First-principles data

Formula & Symmetry & Method & Remark & Calculated VBM–CBM gap [eV] & expt. \\
\hline
ScPSe4 & C2/m & G0W0 with spin-orbit coupling & - & 2.3 & - \\
Pd2MnF6 & C2/m & r²SCANh & - & 2.2 & - \\
Au3SbS3 & R3c & hybrid DFT (HSE06) & - & 2.0 & - \\
CdTe2 & Pa-3 & hybrid DFT (HSE06) & - & 1.1 & CdTe2 (Pa-3): band gap 1.08 eV (film, indirect gap) \\
CdS2 & P63/mmc & hybrid DFT (HSE06) & - & 1.0 & - \\
Au2BaSiTe4 & I222 & r²SCAN+rVV10 & - & 0.2 & - \\
ReRb3O5 & P-1 & r²SCAN0 & - & 5.5 & - \\
GaAlSe3 & Cc & DD-r²SCANH with spin-orbit coupling & - & 2.9 & - \\
Ga2ZnNi3 & P-3m1 & DFT (r2SCAN) & - & 0.0 & - \\
RuPo2 & Pnnm & hybrid DFT (HSE06) & without spin-orbit coupling & 0.2 & - \\
Al2Sr3Si3O12 & Ia-3d & r²SCAN0 & - & 7.6 & - \\
IrY6O12 & R-3 & hybrid DFT (HSE06) & - & 2.2 & - \\
eulytite (bismuth orthosilicate) & - & hybrid DFT (HSE06) & - & 5.3 & optical gap 4.35 eV (single crystal, transmission cut-off wavelength) \\
HfMgO2F2 & Cmmm & DFT (r2SCAN) & - & 5.6 & - \\
alpha-rhodium(III) oxide & - & HSEsol & - & 2.5 & band gap 1.4 eV (I) \\
ScBiO4 & P-42_1m & DD-r²SCANH with spin-orbit coupling & - & 2.4 & - \\
alpha-carbon tetrafluoride & C2/c & hybrid DFT (HSE06) & - & 11.7 & - \\
WSnCaO6 & P312 & hybrid DFT (HSE06) & - & 4.1 & - \\
magnesium thiogallate & R-3m & HSE06+D3 & - & 2.4 & - \\
TaInCl3 & R-3 & r²SCAN+rVV10 & - & 0.7 & - \\
SnGa2ZnP4 & I-4 & hybrid DFT (HSE06) & - & 1.8 & - \\
In2VTe4 & P-3m1 & hybrid DFT (HSE06) & - & 1.1 & - \\
FeYCsS3 & Cmcm & hybrid DFT (HSE06) & - & 2.0 & - \\
TaLiRb2O4 & Pca2_1 & r²SCANh & - & 5.7 & - \\
InSr3As3 & Pnma & hybrid DFT (HSE06) & - & 1.1 & - \\
HfGe2N4 & P4122 & hybrid DFT (HSE06) & - & 1.7 & - \\
CuLa2SbS5 & Pnma & hybrid DFT (HSE06) & - & 1.2 & CuLa2SbS5 (Ima2): band gap 2.06 eV \\
CaTaNbO6 & P3 & r²SCANh & - & 5.4 & - \\
Ga6TeSe4S4 & Pmmn & DD-RSH-CAM with spin-orbit coupling & - & 1.9 & - \\
WC-type ZrS & P-6m2 & DFT (r2SCAN) & - & 0.0 & ZrS (NaCl type, Fm-3m): band gap 0 eV (a metal, no gap) \\
Si2O3 & P6322 & DFT (r2SCAN) & - & 4.9 & - \\
Ca2Ge3F15 & P1 & hybrid DFT (HSE06) & - & 6.7 & - \\